Computed values

Calculations on ordered SrHf0.5Ti0.5O3 [Pmm2] ((100) biaxial strain, ε = +1.5%) with PET-OMat-S (machine-learned potential) yield an average volume per atom of 13.7 A^3/atom.
Calculations on ordered CdS0.5Se0.5 [Cm] ((100) biaxial strain, ε = +1%) with GGA-PBE yield a longest Se–neighbour distance in the first coordination sphere of 2.686 Å and an out-of-plane strain normal to (100) of -1.138 %.
With GGA-PBEsol, we obtain for Ta3Hf3BC5 [Cm] ((001) biaxial strain, ε = -0.8%) an a-axis lattice constant of 13.87 Å, a lattice parameter b of 3.179 Å, a unit cell dimension c of 6.458 Å, a D_calc of 13.76 g/cm3, an average nearest-neighbor distance of 2.231 Å and a shortest C nearest-neighbour distance of 2.215 Å.
With GGA-PBE, we obtain for Al2AgS4 [I4/mmm] (cell parameters taken from AgIn2S4) an average DOS within approximately ±0.2 eV of the Fermi level of 0.615 states/eV per atom.
With DFT-LDA, we obtain for ordered Sc0.5In0.5N [P-3m1] a hole effective mass (harmonic mean over directions) of 0.414 m_e.
Calculations on TiS3 [P21/m] ((001) biaxial strain, ε = +1.5%) with DFT-LDA (remark: doubtful: the gap is so narrow that the bands may be inverted) yield a hole effective mass (harmonic mean over directions) of 0.690 m_e. As measured, unstrained TiS3 (P21/m) has a hole mass of 0.95 m_e (along b, nano-ARPES).
Calculations on TiSn2O6 [C2] with GGA-PBEsol yield a calculated band gap E_g of 2.70 eV.
With Tersoff (force field), we obtain for GeSi5 [Pm] ([010]–[001] shear strain: +1.2%) an energy difference ΔE with respect to the unstrained lattice of 0.434 meV per atom and a σ_shear of 0.569 GPa.
Calculations on TiHfPbSrO6 [I-4] ((100) biaxial strain, ε = -2%) with MACE-MPA-0 (machine-learned potential) yield an average volume per atom of 12.9 A^3/atom.
With r²SCAN, we obtain for Ni2PtCo [C2/m] a net spin moment of 0.96 μB/atom.
With rev-vdW-DF2, we obtain for Tl2Na4CSe [R-3m] (remark: doubtful: it includes the strain energy of another functional's geometry) an E_form of 0.20 eV per atom.
Calculations on CuAu-ordered In0.5Ga0.5Sb [P-4m2] ((001) biaxial strain, ε = -1%) with GGA-PBEsol yield an energy difference ΔE with respect to the unstrained lattice of 1.448 meV per atom and a direction-averaged in-plane stress σ_ip (positive for tension) of -0.718 GPa.
With r2SCAN+D3(BJ), we obtain for BiHgMg [F-43m] a lowest Γ-point phonon frequency excluding acoustic modes (imaginary reported as negative) of 84.65 cm-1.
With rev-vdW-DF2, we obtain for ordered W0.5Mo0.5S0.5Te1.5 [Pmc21] (+3% biaxial strain in (001), no Poisson relaxation) an effective mass of electrons of 0.57 m_e.
With GGA-PBE, we obtain for Si2CGe [R3m] (uniaxial ε_[0001] = +1%, ε_⊥ = 0) an average nearest-neighbor distance of 2.057 Å, a shortest Si nearest-neighbour distance of 1.927 Å and a longest Si–neighbour distance in the first coordination sphere of 2.070 Å.
With GGA-PBEsol, we obtain for Ni5Co4Fe2Mn [Pmmm] (under an applied pressure of 8 GPa) a net spin moment of 1.25 μB/atom.